Within DFT-r2SCAN, Sm4TaN5 (space group C2/m) is found to have an energy width ΔE of the transparent range above the lowest plasmon resonance of 0.00 eV, a width of the hyperbolic energy window of 0.00 eV, a chroma of 22, a L* of 43, a redness (a*) of 13 and a CIE b* of -18.
half-Heusler LuNiSb (space group F-43m) was studied in AMSET without the carriers' screening of phonons (r2SCAN's bands fitted to HSE06's, with spin-orbit coupling), where its μ$_{h}$ (AMSET, 300 K) equals 574 cm²/(V s), its p-type PF_max (AMSET, 300 K) equals 28.7 μW/(cm K²), its p-type Seebeck coefficient S (10¹⁹ cm⁻³, 300 K, AMSET) equals 221 μV/K, its ZT_max (p-type, T = 300 K, κ$_{ph}$ assumed) equals 0.50, its AMSET hole mobility along the second-best axis at 300 K equals 574 cm²/(V s) and its inverse hole lifetime due to polar phonons in the impurity-free crystal at 300 K equals 9.8 per ps. In experiments on it, the hole mobility is 107 cm²/(V s) (polycrystal, 300 K, Hall mobility, Hall coefficient and conductivity).